NbWCr₂ [Fm-3m, cubic] / LDA / DOS near EF (about ±0.2 eV): 0.624 states/eV per atom / avg. Fermi velocity vF: 5.114 10⁵ m/s
Sb4S2TeSeCl4 [Cm] / GLLB-SC / effective mass of electrons: 0.55 m_0
Sr4PbTe5 [I4/mmm] / LDA / effective mass of electrons: 0.16 m_0
SnV2S2Se4 [C2/m] / HSE06+D3(BJ) (remark: doubtful: it includes the strain energy of another functional's geometry) / enthalpy of formation: -0.6 eV/atom
Ti₃Cu₄ [I4/mmm, tetragonal] / rMS-RPBEl / DOS near EF (about ±0.2 eV): 0.423 states/eV per atom / spin polarization ratio near the Fermi energy: -2.98 % / highest spin moment of any atom: 0.349 μ_B [experiment: ordered moment = 0.17 μB (single crystal, for Ti, 5 K, single-crystal neutron diffraction)]
La₆InGa [P-6m2, hexagonal] / MS2 / DOS near EF (about ±0.2 eV): 1.206 states/eV per atom
V₅RhCd₂ [P-4m2, tetragonal] / MACE-MPA-0 (machine-learned potential) (remark: without LO-TO splitting) / highest phonon wavenumber at q = 0 (without LO–TO splitting): 215 cm⁻¹
HfTiPtS₆ [Cm, monoclinic] / LDA / mh* (harmonic average over directions): 0.996 m_0
Zr₂NbMoS₈ [Imm2, orthorhombic] / HSE06+D3(BJ) / DOS near EF (about ±0.4 eV): 0.168 states/eV per atom
Sc2STe2 [R-3m], +1.6% biaxial strain in the (0001) plane, other dimensions held / rev-vdW-DF2 / DOS near EF (about ±0.2 eV): 0.137 states/eV per atom / E_strained − E_unstrained: 3.375 meV per atom / average in-plane stress (tensile positive): 1.461 GPa
YCo2As2 [I4/mmm] / SevenNet-l3i5 (machine-learned potential) / enthalpy of formation: -0.8 eV/atom
Au2InSb [P4/mmm] / PBEsol / DOS near EF (about ±0.2 eV): 0.381 states/eV per atom / avg. Fermi velocity vF: 10.61 10⁵ m/s
W / PET-OMat-S (machine-learned potential) / polycrystalline P-wave velocity: 5.052 km/s / polycrystalline shear wave velocity: 2.740 km/s / Debye temperature (elastic): 359.9 K [experiment: longitudinal speed of sound = 5.41 km/s (bulk (plate) velocity, drawn), transverse speed of sound = 2887 m/s (293 K), Debye temperature = 315 K (calorimetric, fit at T near theta/2)]
Rh₂Cu₄Al₉ [P-3m1, trigonal] / PBEsol / DOS near EF (about ±0.4 eV): 0.212 states/eV per atom
VN [I4₁md, tetragonal] / PBEsol / elastic stiffness c44: 267.9 GPa / νH: 0.180 / polycrystalline P-wave velocity: 10.83 km/s / polycrystalline shear wave velocity: 6.761 km/s / Debye temperature (elastic): 1094 K [experiment: VN (Fm-3m): Poisson's ratio = 0.256 (film, VRH average of measured elastic constants); VN (NaCl type, Fm-3m): Debye temperature = 527 K (298 K, diffraction, X-ray Debye-Waller factors)]
KAlSeTe [P222₁, orthorhombic] / DSH / calculated electronic band gap: 3.5 eV
Hf2VS4Te2 [P3m1] / vdW-DF-C09 / DOS near EF (about ±0.2 eV): 0.387 states/eV per atom / spin polarization ratio near the Fermi energy: 57.14 % / highest spin moment of any atom: 1.349 μ_B
α-PbO2-type SnO₂ / SOGGA (remark: doubtful) / mh* (harmonic average over directions): 2.174 m_0
Zn2SbFe3O8 [R-3m] / optPBE-vdW / DOS near EF (about ±0.4 eV): 0.474 states/eV per atom / spin polarization ratio near the Fermi energy: -90.17 % / highest spin moment of any atom: 3.750 μ_B
YCo₂B₂ [Fddd, orthorhombic] / PBEsol / bulk modulus K: 188 GPa
PdPtSe2O6 [P-1], -2% uniaxial strain along [001] / r²SCAN+rVV10 / effective mass of electrons: 1.52 m_0
CTe₂ [Pbcn, orthorhombic], (001) in-plane biaxial strain of -2.4% / r²SCAN+D3(BJ) / mh* (harmonic average over directions): 0.322 m_0 / E_strained − E_unstrained: 1.913 meV per atom / average in-plane stress (tensile positive): -0.383 GPa
AlBiO₃ [C2/m, monoclinic] / PBEsol / effective mass of electrons: 0.75 m_0
Hg3Zn4Te7 [R3m], -1.5% biaxial strain in the (0001) plane / r2SCAN / out-of-plane strain ε⊥ for the (0001) orientation: 1.009 %
C₈H₆Cl₄ [P-1, triclinic], at the lattice parameters of C₈H₆Br₄ / r²SCAN+D3(BJ) (remark: doubtful) / effective mass of electrons: 3.12 m_0
ZnTe [P6₃mc, hexagonal], ε_biax = +2% in the (0001) plane, all other strains zero / r2SCAN / average in-plane stress (tensile positive): 2.216 GPa
V₂MoTe₆ [P-6m2, hexagonal] / MS-B86bl / magnetization M: 0.2 μB per atom
InO [P4₁2₁2, tetragonal] / r2SCAN / effective mass of electrons: 0.62 m_0
LiTcO4 [Cmcm] / TPSS / calculated electronic band gap: 3.5 eV
GeSn3TeSe3 [Amm2] / PET-MAD-S 1.6 (machine-learned potential) / mean atomic volume: 28 Å3/atom
Cu₂CoSiSe₄ [Pmn2₁, orthorhombic] / HSE06 (remark: not the ground state) / magnetization M: 0.4 μB per atom
AlMnPd6 [P4/mmm] / PBEsol / bulk modulus K: 188 GPa